First-principles data

SiGe [C2/m]
functional: PET-OMat-S (machine-learned potential)
Debye temperature from elastic constants: 436.5 K

monoclinic PtNi$_{3}$Si$_{4}$ [#6], pressurized to 2.5 GPa
functional: LDA
cell volume per atom: 12 Å3/atom

Ag3Cu3Bi2 [Pmm2]
functional: PET-OMat-S (machine-learned potential)
cell volume per atom: 19 Å3/atom

trigonal ZrTa$_{2}$C$_{3}$ [#164], +2.4% [0001] uniaxial strain
functional: PET-OMAD-S (machine-learned potential)
remark: without LO-TO splitting
highest Γ-point phonon frequency: 658 cm⁻¹

TaW3N4 [P-3m1]
functional: PET-OMat-S (machine-learned potential)
cell volume per atom: 10 Å3/atom

hexagonal zinc germanium nitride (ZnGeN$_{2}$) [#187]
functional: LDA
lowest ω$_{opt}$(Γ) (< 0 if imaginary): -220.8 cm⁻¹

tetragonal ordered Mg$_{0.75}$Zn$_{0.25}$O [#123], pressurized to 5 GPa
functional: MACE-MPA-0+D3(BJ) (machine-learned potential)
cell volume per atom: 9 Å3/atom

rhombohedral KNbS$_{3}$ [#160]
functional: SevenNet-0 (machine-learned potential)
cell volume per atom: 25 Å3/atom

L12 TiPd$_{3}$
functional: SevenNet-l3i5 (machine-learned potential)
bulk modulus K: 171 GPa

α-zinc phosphide, (100) in-plane biaxial strain of +1.5%
functional: PBEsol
cell volume per atom: 18 Å3/atom
lab value: unstrained Zn3P2 (P42/nmc): volume = 18.59 Å³/atom (diffraction)

rhombohedral NiAgAl$_{2}$ [#160], under biaxial strain of +3% in the (0001) plane, other dimensions fixed
functional: MACE-MPA-0 (machine-learned potential)
strain energy per atom: 16.37 meV/atom
mean in-plane normal stress in the tension-positive convention: 5.289 GPa

trigonal ScAl$_{2}$N$_{3}$ [#156]
functional: LDA
remark: without LO-TO splitting
highest Γ-point phonon frequency: 779 cm⁻¹